First-principles data

Crystal	Space group	System	Functional	Remark	Result	lab value
ZrPtAl	#190	Au on the Pt site (next to 6 Al and 3 Zr), on 1 of 12 sublattice sites	PBEsol	-	DOS near E_F (about ±0.4 eV) 0.466 states/eV per atom	-
Sc4BBrCl4	#12	(010) surface, 3.6 Å thin film	r2SCAN+SOC	doubtful: it includes the strain energy of another functional's geometry	surface energy γ 0.8 J/m^2	-
Sr3Pd3GaSn2	#38	-	PET-OMAD-S (machine-learned potential)	-	G_Hill 26.64 GPa; VRH Young's modulus 70.00 GPa; highest Γ-point phonon frequency of the simulation cell 162.7 cm⁻¹; ΔH_mix relative to SrPdGa (P-62m) and SrPdSn (P-62m) 6.622 meV atom⁻¹; Poisson's ratio (Voigt–Reuss–Hill average) 0.314; speed of sound (longitudinal, polycrystalline) 3.704 km s⁻¹	-
SmTlS2	#166	(11-20) surface, 6.1 Å thin film	PBEsol	-	surface energy γ 0.7 J/m^2	-
In3Si3PTe8	#1	closely spaced dopants	rVV10	-	pair association energy (negative favors association) 0.070 eV	-
WAl4	#8	Sn on the W site (11-fold site), on 1 of 6 sublattice sites	r2SCAN	-	substitutional energy 2.6 eV	-
YAu4Zn3	#166	Zr on the Y site, on 1 of 4 sublattice sites	MACE-MPA-0 (machine-learned potential)	-	substitutional energy 1.0 eV	-
NbMo3S2Se6	#187	As on the Se site (site 3 of 3), on 1 of 18 sublattice sites	r2SCAN+D3(BJ)	-	length of lattice vector a 3.310 Å; cell parameter along the c axis 25.36 Å; average distance from the dopant site to its 3 nearest neighbors 2.519 Å; relative change in volume per atom -0.705 %	-
Ti2NiPtAl10	I4/mmm	-	HSEsol	-	calculated band gap 0.0 eV	-
Hf4MoWSi4	#83	-	LDA	doubtful: it includes the strain energy of another functional's geometry	E_form -0.8 eV per atom	-
Sr2Rh3CuGa4	P-4m2	neutral H interstitial, 30-atom cell, from the pure elements	SevenNet-0 (machine-learned potential)	-	formation energy E_f -0.2 eV	-
MgCd4SeTe4	#8	-	r2SCAN	-	length of lattice vector a 15.13 Å; unit-cell parameter b 4.569 Å; cell parameter along the c axis 11.17 Å	-
Ta2WMo	#216	neutral W vacancy, 32-atom simulation cell	r2SCAN	-	average outward displacement of the defect's nearest neighbors -0.054 Å; max. displacement of host atoms 0.111 Å	-
Ni6GaAl5	#65	(010) surface, 18.3 Å thin film	HSE06	-	DOS near E_F (about ±0.2 eV) 0.313 states/eV per atom	-
KLaFe2O6	P4/mmm	Mn substituting for Fe, 1 in 8	r2SCAN	-	length of lattice vector a 3.843 Å; cell parameter along the c axis 7.652 Å; average distance from the dopant site to its 6 nearest neighbors 1.922 Å; relative change in volume per atom -0.091 %	-
NiCu5	#12	-	r2SCAN	-	E_form 0.0 eV per atom	-
Y4PdZn2Al	#166	-	PBEsol	without LO-TO splitting	highest Γ-point phonon frequency 251 cm⁻¹	-
MnPd2Ga	#139	-	MACE-MPA-0 (machine-learned potential)	-	bulk modulus B_0 143 GPa	-
MnAl6	#63	Li on the Mn site, on 1 of 4 sublattice sites	PBEsol	-	DOS near E_F (about ±0.4 eV) 0.377 states/eV per atom	-
Ti2C (dititanium carbide)	#141	Pb on the Ti site, on 1 of 16 sublattice sites	vdW-DF3-opt1	doubtful: it includes the strain energy of another functional's geometry	substitutional energy 3.5 eV	-
YCuSi	#194	(11-20) surface, 6.1 Å thin film	r2SCAN+D3(BJ)-ATM	-	surface energy γ 2.0 J/m^2	-
In5Al2As7	#1	-	r2SCAN	-	length of lattice vector a 4.227 Å; unit-cell parameter b 7.319 Å; cell parameter along the c axis 12.69 Å	-
HfTiTe4	#10	nanosheet, 2L	optB88-vdW	-	cleaving energy 0.4 J/m^2	-
Ti4Zn	#139	-	r2SCAN	-	length of lattice vector a 2.883 Å; cell parameter along the c axis 19.92 Å	-
Ta4Mo3	#139	neutral Ta vacancy (8-fold site), 35-atom simulation cell	HSE06	-	DOS near E_F (about ±0.4 eV) 0.752 states/eV per atom	-
ZrTaIr6	#123	-	r2SCAN+SOC	-	DOS near E_F (about ±0.4 eV) 0.521 states/eV per atom	-
rock-salt chromium mononitride	#225	-	LDA	not the ground state	DOS near E_F (about ±0.4 eV) 1.096 states/eV per atom; spin polarization near E_F 48.22 %; maximum local spin moment 2.010 Bohr magnetons	ordered moment 2.4 μB (for Cr, in the orthorhombic phase below the Néel point, by neutron diffraction)
TaNb2Mn3	#123	neutral Mn vacancy (next to 4 Nb and 4 Ta), 24-atom simulation cell	r2SCAN	-	average outward displacement of the defect's nearest neighbors -0.035 Å; max. displacement of host atoms 0.037 Å	-
MoPAs	#12	neutral Mo-on-As antisite defect, 36 atoms per supercell, pure elements as reference	LDA	doubtful: it includes the strain energy of another functional's geometry	formation energy E_f 2.4 eV	-
Ba3SrIr4	#6	-	r2SCAN	-	mean nearest-neighbour (NN) distance of barium for a coordination number of 13 3.681 Å; mean nearest-neighbour (NN) distance of strontium for a coordination number of 13 3.648 Å	-
TlFeBr4	#52	(001) surface, 10.1 Å thin film	HISS	not the ground state	maximum local spin moment 4.080 Bohr magnetons	-
CaBi2O4	R-3m	-	LDA	-	E_form -1.9 eV per atom	-